Calculated properties

crystal, space group, system, theory, volume [Å³/atom], experiment
rhombohedral Al2GaInO6, R3, +1% uniaxial strain along [0001], GGA-PBEsol, 10, -
AlTaO4, P-4m2, at 16 GPa, GGA-PBE, 9, AlTaO4 (C2/m) at ambient pressure: volume = 11.73 Å³/atom (diffraction)
layered LiCoO2, R-3m, -, GGA-PBE, 8, volume = 8.06 Å³/atom (diffraction)
Mn4Te3Se, R-3m, -0.75% uniaxial strain along [0001], MACE-MPA-0 (machine-learned potential), 23, -
trigonal CaGaGeH, P3m1, +2% biaxial strain in the (0001) plane, PET-OMAD-S (machine-learned potential), 17, unstrained CaGaGeH (P3m1): volume = 17.90 Å³/atom (diffraction)
hexagonal La5MnPb3, P63/mcm, -, GGA-PBE, 32, -
monoclinic ordered CGe1.5Si1.5, Cm, -, GGA-PBEsol, 16, -
hexagonal STi, P63/mmc, +1.5% biaxial strain in the (0001) plane, PET-OMAD-S (machine-learned potential), 15, unstrained STi (P63/mmc): volume = 15.18 Å³/atom (diffraction)
orthorhombic AgW6, Fmmm, -1.6% biaxial strain in the (100) plane, GGA-PBE, 16, -
orthorhombic BaF6Te, Fdd2, -, r²SCAN, 16, volume = 16.11 Å³/atom (diffraction)
hexagonal GePb, P63mc, +1.5% biaxial strain in the (11-20) plane, rVV10, 35, -
orthorhombic HfLi2PbSe4, Pmm2, at 2 GPa, MACE-MPA-0 (machine-learned potential), 23, -